{"formula": "cubic silver iodide", "sg": "F-43m, #216", "case": "I-4m2 starting geometry", "xc": "PBE+D3(BJ)", "remark": "without LO-TO splitting", "ω_max(Γ) [cm-1]": 105, "experimental value": "AgI (P63mc): highest zone-centre phonon 112 cm⁻¹ (nanostructure, Raman scattering)"}
{"formula": "rhombohedral HgCdS2", "sg": "R3m, #160", "xc": "Stillinger-Weber (force field)", "remark": "without LO-TO splitting", "ω_max(Γ) [cm-1]": 370}
{"formula": "GaAlS3", "sg": "Cm", "xc": "MACE-MPA-0 (machine-learned potential)", "remark": "without LO-TO splitting", "ω_max(Γ) [cm-1]": 447}
{"formula": "rhombohedral ZnMgO2", "sg": "R-3m, #166", "case": "+1% [11-20] uniaxial strain, lateral dimensions fixed", "xc": "MACE-MPA-0 (machine-learned potential)", "remark": "without LO-TO splitting", "ω_max(Γ) [cm-1]": 539}
{"formula": "cubic cesium lead fluoride", "case": "(001) biaxial strain, ε = -0.75%", "xc": "MACE-MPA-0 (machine-learned potential)", "remark": "without LO-TO splitting", "ω_max(Γ) [cm-1]": 157}
{"formula": "Ruddlesden-Popper strontium orthotitanate", "case": "(100) biaxial strain, ε = -0.75%", "xc": "PBEsol", "remark": "without LO-TO splitting", "ω_max(Γ) [cm-1]": 572, "experimental value": "unstrained Sr2TiO4 (I4/mmm): highest zone-centre phonon 578 cm⁻¹ (powder, Raman)"}
{"formula": "Mg4S2SeTe", "sg": "P3m1", "xc": "PBEsol", "remark": "without LO-TO splitting", "ω_max(Γ) [cm-1]": 382}
{"formula": "hexagonal MoTiN2", "sg": "P-6m2, #187", "case": "P = 6 GPa", "xc": "PBE", "remark": "without LO-TO splitting", "ω_max(Γ) [cm-1]": 597}
{"formula": "B2NAs", "sg": "P-4m2", "case": "+1% biaxial strain in the (110) plane", "xc": "PBEsol", "remark": "doubtful: differences from other cells or methods may come from unequal k-meshes, smearings or other settings; without LO-TO splitting", "ω_max(Γ) [cm-1]": 831}
{"formula": "rhombohedral AlAgSSe", "sg": "R3m, #160", "xc": "PBE", "remark": "without LO-TO splitting", "ω_max(Γ) [cm-1]": 508}
{"formula": "trigonal HfSiC2", "sg": "P3m1, #156", "case": "(11-20) biaxial strain, ε = -1%", "xc": "PBE", "remark": "without LO-TO splitting", "ω_max(Γ) [cm-1]": 854}
{"formula": "cubic CdAgMg2", "sg": "Fm-3m, #225", "xc": "WC", "remark": "without LO-TO splitting", "ω_max(Γ) [cm-1]": 247}
{"formula": "galena (lead sulfide)", "xc": "PBEsol", "remark": "without LO-TO splitting", "ω_max(Γ) [cm-1]": 62, "experimental value": "highest zone-centre phonon 65 cm⁻¹ (at 300 K)"}
{"formula": "trigonal Al2InP3", "sg": "P3m1, #156", "case": "under uniaxial strain of -1% in the [1-100] direction", "xc": "PBE", "remark": "without LO-TO splitting", "ω_max(Γ) [cm-1]": 429}
{"formula": "trigonal Al2AsSb", "sg": "P3m1, #156", "case": "+4.5% [1-100] uniaxial strain, lateral dimensions fixed", "xc": "PET-OMat-S (machine-learned potential)", "remark": "without LO-TO splitting", "ω_max(Γ) [cm-1]": 330}
{"formula": "tetragonal barium titanate", "case": "(001) biaxial strain, ε = -1%", "xc": "rigid-ion Morse (force field)", "remark": "doubtful; without LO-TO splitting", "ω_max(Γ) [cm-1]": 655, "experimental value": "unstrained BaTiO3 (P4mm): highest zone-centre phonon 519 cm⁻¹ (polycrystal, Raman)"}
{"formula": "tetragonal HgCdTe2", "sg": "P-4m2, #115", "case": "P = 2 GPa", "xc": "PBEsol", "remark": "without LO-TO splitting", "ω_max(Γ) [cm-1]": 161}
{"formula": "orthorhombic SnNiCuAg", "sg": "Pmm2, #25", "xc": "PET-OMat-S (machine-learned potential)", "remark": "without LO-TO splitting", "ω_max(Γ) [cm-1]": 203}
{"formula": "ReO3-type tungsten trioxide", "xc": "PBE", "remark": "without LO-TO splitting", "ω_max(Γ) [cm-1]": 566}
{"formula": "MgCd2ZnS4", "sg": "P3m1", "xc": "PBEsol", "remark": "without LO-TO splitting", "ω_max(Γ) [cm-1]": 367}
{"formula": "VRuSi", "sg": "P31m", "xc": "PBEsol", "remark": "without LO-TO splitting", "ω_max(Γ) [cm-1]": 498}
{"formula": "trigonal As2GaAlN4", "sg": "P3m1, #156", "xc": "SevenNet-l3i5 (machine-learned potential)", "remark": "doubtful: it relaxed to a cell whose proportions differ from the given one's by over 8%; without LO-TO splitting", "ω_max(Γ) [cm-1]": 759}
{"formula": "Al2PAs", "sg": "P-4m2", "case": "+1.8% shear strain between [100] and [001]", "xc": "GFN1-xTB (tight binding)", "remark": "without LO-TO splitting", "ω_max(Γ) [cm-1]": 390}
{"formula": "FeB-type hafnium monosilicide", "sg": "Pnma, #62", "xc": "PET-OMAD-S (machine-learned potential)", "remark": "without LO-TO splitting", "ω_max(Γ) [cm-1]": 395}
{"formula": "cubic SnPdTh", "sg": "F-43m, #216", "xc": "LDA", "remark": "without LO-TO splitting", "ω_max(Γ) [cm-1]": 143}
{"formula": "cubic NbZrPb2O6", "sg": "Fm-3m, #225", "xc": "SevenNet-0 (machine-learned potential)", "remark": "without LO-TO splitting", "ω_max(Γ) [cm-1]": 747}
{"formula": "orthorhombic NbTaC2", "sg": "Pmm2, #25", "xc": "LDA", "remark": "without LO-TO splitting", "ω_max(Γ) [cm-1]": 592}
{"formula": "cubic PbInLi2", "sg": "Fm-3m, #225", "xc": "PBE+D3", "remark": "without LO-TO splitting", "ω_max(Γ) [cm-1]": 273}
{"formula": "zincblende iron mononitride", "sg": "F-43m, #216", "xc": "PET-OMat-S (machine-learned potential)", "remark": "without LO-TO splitting", "ω_max(Γ) [cm-1]": 607}
{"formula": "tetragonal Ti2PbSrO6", "sg": "I-42m, #121", "xc": "MACE-MPA-0 (machine-learned potential)", "remark": "without LO-TO splitting", "ω_max(Γ) [cm-1]": 773}
{"formula": "trigonal HgMgSe2", "sg": "P3m1, #156", "case": "under uniaxial strain of -2.25% in the [1-100] direction", "xc": "r²SCAN", "remark": "without LO-TO splitting", "ω_max(Γ) [cm-1]": 274}
{"formula": "hexagonal Al2BeP2S", "sg": "P-6m2, #187", "xc": "PET-MAD-S 1.6+D3(BJ) (machine-learned potential)", "remark": "without LO-TO splitting", "ω_max(Γ) [cm-1]": 898}